Simulation summary

Formula  Space group  System  Functional  Result  expt.
monoclinic Ta₃VO₁₀  Pm  +2% [100] uniaxial strain  PBE  computed band gap 1.46 eV  -
monoclinic Sc₃In₂N₅  C2/m  -  PBE  mean distance from the In site to its 6 nearest neighbours 2.331 Å  -
antifluorite rubidium sulfide  Fm3̄m  -  CHGNet 0.3.0 (machine-learned potential)  volume 39.8 Å³ per atom  volume = 37.31 Å³/atom (diffraction)
monoclinic CaVCl₅  C2/c  -  PBEsol  formation energy -1.72 eV per atom  -
rhombohedral vanadium sesquioxide  -  applied [112̄0]–[11̄00] shear of +4.5%  PBEsol  magnetic moment 0.43 μB per atom  -
trigonal SrCaCu₂Sb₂  P3̄m1  -  PET-OMat-S (machine-learned potential)  lowest optical phonon at the zone centre (negative if imaginary) 45.04 cm⁻¹  -
Ga2PSb  R3m  on the lattice of In2PSb  PBEsol  lowest optical phonon at the zone centre (negative if imaginary) 64.39 cm⁻¹  -
B2 PdAl  -  (110) plane strained biaxially by +1%  PBE  volume 14.7 Å³ per atom  -
rhombohedral BaZnSeTe  R3m  -  MACE-MPA-0 (machine-learned potential)  volume 30.8 Å³ per atom  -
trigonal In₂AlBN₄  P3m1  pressure: 8 GPa  PBEsol  lattice constant a 3.130 Å; lattice constant c 10.54 Å; density 6.003 g/cm³; mean distance to the nearest neighbour 1.805 Å; mean distance from the In site to its 4 nearest neighbours 2.065 Å  -
CaPbTi2O6  P4mm  -  MACE-MPA-0 (machine-learned potential)  volume 13.7 Å³ per atom  -
orthorhombic GeSi₃  Pmm2  pressure: 4 GPa  r²SCAN  computed smallest direct gap 0.750 eV  -
orthorhombic Cs₂MnO₃  Cmce  -  PBE+U  largest spin moment on one atom 3.140 μB  -
tetragonal V₂Se₅  I4/mmm  -  PBEsol  lowest optical phonon at the zone centre (negative if imaginary) -43.68 cm⁻¹  -
monoclinic WHfS₂Se₂  Pm  -  r²SCAN+rVV10  density of states within about 0.4 eV of the Fermi level 0.467 states/eV per atom  -
In₄AlGaTe₆  -  sheet  MACE-MPA-0 (machine-learned potential)  formation energy -0.39 eV per atom  -